Calculated properties

Calculations on PtRuNi2Si4 [#6] ((001) biaxial strain, ε = +1.6%) with PET-OMAD-S (machine-learned potential) yield a volume of 13.3 Å^3/atom.

With PW91, we obtain for simple cubic Bi [#221] a volume of 35.4 Å^3/atom. When Bi (R-3m) is measured, the volume is 35.38 Å³/atom (diffraction).

With rev-vdW-DF2, we obtain for B2NP [#187] a G_VRH of 43.59 GPa, a Young's modulus E in the Hill approximation of 112.7 GPa, an elastic stiffness coefficient c11 of 438.2 GPa, an elastic stiffness coefficient c12 of 229.3 GPa, an elastic stiffness coefficient c13 of -0.06 GPa and an elastic stiffness coefficient c33 of 32.32 GPa.

With GFN1-xTB (tight binding), we obtain for MoWSSe3 [#156] (-3% [0001] uniaxial strain) (remark: doubtful: it relaxed to a cell whose proportions differ from the given one's by over 8%) a direction-averaged hole mass mh (harmonic mean) of 0.544 m_0, an E(ε) − E(0) of 5.297 meV/atom and a σ (uniaxial, tension positive) of -3.281 GPa.

Calculations on a 2D sheet of CoIrCl6 (isotropic in-plane strain of +0.75%) with HSE03 yield an ionization potential of 7.32 eV.

With PBEsol, we obtain for InFe3O6 [#146] a volume of 10.4 Å^3/atom.

With PW91, we obtain for InC [#194] (remark: without LO-TO splitting) a highest optical phonon frequency at Γ of 468 1/cm.

Calculations on BaSb2 [#11] with PBE (remark: doubtful) yield a DOS within ~0.2 eV of EF of 0.128 states/eV per atom.

With PBE, we obtain for ZrTi7Si8 [#47] (+1% [100] uniaxial strain) a DOS within ~0.4 eV of EF of 0.575 states/eV per atom.

With PET-OMat-S (machine-learned potential), we obtain for MnAs2O6 [#162] a volume of 11.0 Å^3/atom.

Calculations on SnGeO4 [#31] (+2% [100] uniaxial strain) with PW91 yield a computed direct band gap of 0.671 eV.

With PBE, we obtain for cubic Li3Sb a B0 of 33 GPa.

Calculations on LuCeSn6 [#123] with SevenNet-0 (machine-learned potential) yield a G_VRH of 7.88 GPa, a Young's modulus E in the Hill approximation of 22.70 GPa, an elastic stiffness coefficient c11 of 73.28 GPa, an elastic stiffness coefficient c12 of 52.63 GPa, an elastic stiffness coefficient c13 of 61.22 GPa and an elastic stiffness coefficient c33 of 64.52 GPa.

With PET-MAD-S 1.6 (machine-learned potential), we obtain for Zr2CN [P4/mmm] a wavenumber of the lowest-lying optical phonon at the Brillouin zone centre (negative if imaginary) of 189.6 1/cm.

With PBE, we obtain for delafossite CuAlO2 [#166] a density of 5.300 g/cc, an avg. NN distance rNN of 2.039 angstrom, a lattice parameter a of 2.834 angstrom, a lattice constant c of 16.55 angstrom and an average distance from the Cu site to its 6 nearest neighbors of 2.400 angstrom. When it is measured, the density is 5.104 g/cm³ (rhombohedral, X-ray) and a = 2.858, c = 16.958 Å (delafossite).

With SevenNet-l3i5+D3(BJ) (machine-learned potential), we obtain for ScAl3N4 [P3m1] (remark: without LO-TO splitting) a highest optical phonon frequency at Γ of 821 1/cm.